First-principles data

| Formula | Symmetry | Case | Functional | Result | experiment |
|---|---|---|---|---|---|
| URe2 | Cmcm | - | DFT-r2SCAN | a 5.841 Å; lattice parameter b 8.900 Å; lattice constant c 8.254 Å; density ρ 18.90 g cm⁻³; average nearest-neighbor distance 2.611 Å | a = 5.6, b = 9.18, c = 8.46 Å (diffraction, on the paper's own axes) |
| NbCr3C4 | Pm-3m | - | DFT-PBEsol | a 4.183 Å; density ρ 6.737 g cm⁻³; average nearest-neighbor distance 2.091 Å; minimum first-shell distance around Cr 2.091 Å; longest Cr bond length in the first coordination shell 2.091 Å | - |
| Au6ZnGa | Fmmm | - | DFT-PBEsol | a 6.036 Å; lattice parameter b 6.445 Å; lattice constant c 13.46 Å; density ρ 16.71 g cm⁻³; average nearest-neighbor distance 2.732 Å | - |
| LiAuH2S2 | Pm | at 3 GPa | DFT-PBEsol | a 4.300 Å; lattice constant c 4.676 Å; density ρ 5.254 g cm⁻³; average nearest-neighbor distance 1.686 Å; minimum first-shell distance around Li 2.405 Å; longest Li bond length in the first coordination shell 3.015 Å | - |
| Ru2TaVO8 | Imm2 | -1.2% isotropic strain within the (010) plane | DFT-r2SCAN | a 6.528 Å; lattice parameter b 6.706 Å; lattice constant c 5.678 Å; density ρ 7.509 g cm⁻³; average nearest-neighbor distance 1.919 Å; minimum first-shell distance around V 1.825 Å | - |
| Ca2Co2Cu | Immm | parallel magnetic moments | DFT-PBEsol | a 4.277 Å; lattice parameter b 4.684 Å; lattice constant c 8.841 Å; density ρ 4.905 g cm⁻³; average nearest-neighbor distance 2.575 Å | - |
| ordered In0.4Ga0.4Al0.2Sb | I-4m2 | - | DFT-HSE06 | a 6.298 Å; lattice parameter b 6.298 Å; lattice constant c 31.62 Å; density ρ 5.322 g cm⁻³; average nearest-neighbor distance 2.707 Å | - |
| Co6CuAg | Pmm2 | at 7.5 GPa | DFT-r2SCAN | a 4.072 Å; lattice parameter b 5.102 Å; lattice constant c 4.351 Å; density ρ 9.644 g cm⁻³; average nearest-neighbor distance 2.431 Å; minimum first-shell distance around Co 2.375 Å | - |
| Ni2Pd8Ga | C2/m | spin-restricted | DFT-PBEsol | a 13.56 Å; lattice parameter b 3.869 Å; lattice constant c 6.003 Å; density ρ 11.39 g cm⁻³; average nearest-neighbor distance 2.610 Å | - |
| TaCo6Si5 | Cmmm | at 6 GPa | DFT-r2SCAN | a 4.034 Å; lattice parameter b 12.17 Å; lattice constant c 5.272 Å; density ρ 8.659 g cm⁻³; average nearest-neighbor distance 2.351 Å; mean distance between the tantalum site and the 14 closest atoms 2.612 Å | - |
| V4Co5Sb5 | I-4 | - | DFT-r2SCAN | a 9.026 Å; lattice constant c 5.747 Å; density ρ 7.853 g cm⁻³; average nearest-neighbor distance 2.397 Å; minimum first-shell distance around V 2.349 Å; longest V bond length in the first coordination shell 2.499 Å | - |
| Sc4InY2As7 | R-3m | at 4.5 GPa | DFT-r2SCAN | a 3.910 Å; lattice constant c 66.93 Å; density ρ 5.605 g cm⁻³; average nearest-neighbor distance 2.746 Å; mean distance between the arsenic site and the 6 closest atoms 2.764 Å | - |
| C6H6N2OS2 | P21 | at 2 GPa | r2SCAN+D3(BJ) | a 8.771 Å; lattice parameter b 4.510 Å; lattice constant c 9.743 Å; density ρ 1.805 g cm⁻³; average nearest-neighbor distance 1.212 Å; minimum first-shell distance around H 1.012 Å | - |
| trirutile-type magnesium ditantalate | - | - | DFT-HSE06 | a 4.723 Å; lattice constant c 9.185 Å; density ρ 7.816 g cm⁻³; average nearest-neighbor distance 1.987 Å; minimum first-shell distance around Ta 1.969 Å; longest Ta bond length in the first coordination shell 1.990 Å | a = 4.719, c = 9.213 Å (polycrystal, X-ray diffraction) |
| Ti3MoC4 | I4/mmm | - | DFT-r2SCAN | a 4.317 Å; lattice constant c 8.676 Å; density ρ 5.906 g cm⁻³; average nearest-neighbor distance 2.152 Å | - |
| InGa3Sb2As2 | P3m1 | - | DFT-r2SCAN | a 4.237 Å; lattice constant c 14.05 Å; density ρ 5.454 g cm⁻³; average nearest-neighbor distance 2.572 Å; minimum first-shell distance around Sb 2.617 Å; longest Sb bond length in the first coordination shell 2.733 Å | - |
| IrMoO5 | Pmma | - | DFT-r2SCAN | a 6.887 Å; lattice parameter b 3.746 Å; lattice constant c 6.188 Å; density ρ 7.660 g cm⁻³; average nearest-neighbor distance 1.899 Å | - |
| Ga3BP4 | I-42m | at 12 GPa | DFT-r2SCAN | a 5.061 Å; lattice constant c 20.15 Å; density ρ 4.426 g cm⁻³; average nearest-neighbor distance 2.079 Å; minimum first-shell distance around P 1.957 Å; longest P bond length in the first coordination shell 1.973 Å | - |
| ordered Ge5Sn1.5Si0.5C | Cm | [010] axis strained uniaxially by +1.2% | DFT-r2SCAN | a 13.57 Å; lattice parameter b 7.928 Å; lattice constant c 7.878 Å; density ρ 5.436 g cm⁻³; average nearest-neighbor distance 2.264 Å; minimum first-shell distance around Si 2.026 Å | - |
| B20 CrGe | P213 | - | DFT-PBEsol | a 4.700 Å; density ρ 7.971 g cm⁻³; average nearest-neighbor distance 2.379 Å | a = 4.78 Å (FeSi type) |
| AuCl3 | P21/c | +0.5% biaxial strain in the (001) plane | HSE06+D3 | a 6.743 Å; lattice parameter b 11.31 Å; lattice constant c 6.616 Å; density ρ 4.403 g cm⁻³; average nearest-neighbor distance 2.267 Å; minimum first-shell distance around Au 2.241 Å | AuCl3 (P21/c): a = 6.57, b = 11.04, c = 6.44 Å (X-ray cell quoted from Acta Cryst. 11, on the paper's own axes); unstrained AuCl3 (P21/c): density = 4.67 g/cm³ |
| TiPt2S2Se4 | P-3m1 | -2% biaxial strain in the (0001) plane | r2SCAN+D3(BJ) | a 3.557 Å; lattice constant c 17.02 Å; density ρ 7.284 g cm⁻³; average nearest-neighbor distance 2.473 Å; minimum first-shell distance around Pt 2.481 Å; longest Pt bond length in the first coordination shell 2.483 Å | - |
| niobium(IV) selenide | P6_3mc | [11-20] axis strained uniaxially by +0.5% | r2SCAN+D3(BJ) | a 3.461 Å; lattice constant c 25.20 Å; density ρ 6.354 g cm⁻³; average nearest-neighbor distance 2.594 Å; minimum first-shell distance around Nb 2.591 Å; longest Nb bond length in the first coordination shell 2.604 Å | unstrained NbSe2 (4H): density = 6.46 g/cm³ |
| V6CrRu | Cmmm | at 10 GPa | DFT-r2SCAN | a 5.842 Å; lattice parameter b 8.291 Å; lattice constant c 4.100 Å; density ρ 7.671 g cm⁻³; average nearest-neighbor distance 2.505 Å; minimum first-shell distance around Ru 2.536 Å | - |
| Y7Ni2TeSe | Imm2 | - | DFT-r2SCAN | a 3.859 Å; lattice parameter b 15.37 Å; lattice constant c 9.510 Å; density ρ 5.572 g cm⁻³; average nearest-neighbor distance 2.899 Å; minimum first-shell distance around Se 3.014 Å | - |
| Ti2VSi3 | Amm2 | -1% isotropic strain within the (010) plane | DFT-r2SCAN | a 3.529 Å; lattice parameter b 3.779 Å; lattice constant c 12.36 Å; density ρ 4.653 g cm⁻³; average nearest-neighbor distance 2.590 Å; minimum first-shell distance around V 2.594 Å | - |
| RbAlP | C2/m | [010] axis strained uniaxially by -1.6% | DFT-HSE06 | a 10.71 Å; lattice parameter b 3.892 Å; lattice constant c 8.476 Å; density ρ 3.085 g cm⁻³; average nearest-neighbor distance 2.684 Å; minimum first-shell distance around Rb 3.192 Å | - |
| Sr2AuBiO6 | C2/m | - | DFT-r2SCAN | a 11.38 Å; lattice parameter b 5.598 Å; lattice constant c 5.162 Å; density ρ 7.389 g cm⁻³; average nearest-neighbor distance 2.101 Å; β angle of the conventional unit cell 112.3 degrees | - |
| ordered Sn0.2Ge0.8Te | Cm | [100] axis strained uniaxially by +1% | DFT-PBEsol | a 7.518 Å; lattice parameter b 4.209 Å; lattice constant c 17.39 Å; density ρ 6.370 g cm⁻³; average nearest-neighbor distance 2.852 Å; minimum first-shell distance around Te 2.823 Å | - |
| Ga3Al2N3P2 | Cm | - | DFT-r2SCAN | a 17.78 Å; lattice parameter b 3.425 Å; lattice constant c 4.829 Å; density ρ 4.297 g cm⁻³; average nearest-neighbor distance 2.019 Å; β angle of the conventional unit cell 105.2 degrees | - |
| Nb5W4 | I4/mmm | -1.5% biaxial strain in the (001) plane | DFT-r2SCAN | a 9.584 Å; lattice constant c 3.275 Å; density ρ 13.25 g cm⁻³; average nearest-neighbor distance 2.763 Å; minimum first-shell distance around Nb 2.766 Å; longest Nb bond length in the first coordination shell 3.279 Å | - |
| TiAu2 | I4/mmm | -0.75% biaxial strain in the (110) plane | DFT-PBEsol | a 3.418 Å; lattice constant c 8.436 Å; density ρ 14.89 g cm⁻³; average nearest-neighbor distance 2.776 Å; minimum first-shell distance around Ti 2.776 Å; longest Ti bond length in the first coordination shell 2.827 Å | unstrained TiAu2 (I4/mmm): a = 3.419 Å |